[DFT (r2SCAN)] Sm2AgIn3 in P3m1: energy of formation = -0.60 eV/atom
[DFT (PBE)] VZrAs in I4/mmm: volume = 16.8 Å³/atom
[HSEsol] B1 silver monochloride: calculated least direct gap = 4.49 eV, density = 5.78 g/cm³, energy above competing phases = -84 meV/atom; vs experiment: smallest direct gap = 5.15 eV, density = 5.56 g/cm³ (face centered cubic)
[DFT (PBE)] B1 lutetium monosulfide: energy of formation = -1.82 eV/atom; vs experiment: formation enthalpy = -416.6 kJ/mol (powder, 298 K, Knudsen effusion mass spectrometry with Gibbs-Duhem integration)
[DFT (r2SCAN)] AcPbLiO4 in P4/nmm: net moment = 0.00 μB/atom
[r2SCAN+rVV10] BeLiP in P4/nmm: energy of formation = -0.66 eV/atom
[r2SCAN+U] Cs3NiO6 in P-1: density = 4.02 g/cm³, energy above competing phases = 14 meV/atom
[PET-OMAD] VBO4 in I-4, temperature: 1200: mean linear thermal expansion from 300 K to 1200 K in dynamics under a universal potential = -10.1 10⁻⁶/K, largest less least expansion among the cell's axes, from 300 K to 1200 K, in dynamics under a universal potential = 1.2 10⁻⁶/K
[DFT (r2SCAN)] MnNa2I4 in I-42m: volume = 46.0 Å³/atom
[r2SCAN+rVV10 fit to orders, Monte Carlo] NiAs-type manganese monotelluride, transition: Néel: Néel temperature by the fit to orders = 412 K; vs experiment: Néel temperature = 307 K (thermopower in magnetic field)
[DFT (PBEsol)] ZrCuSiAs in P4/nmm: net moment = 0.00 μB/atom
[hybrid DFT (HSE06)] CsNaV2O6 in C2/c: calculated band gap = 4.80 eV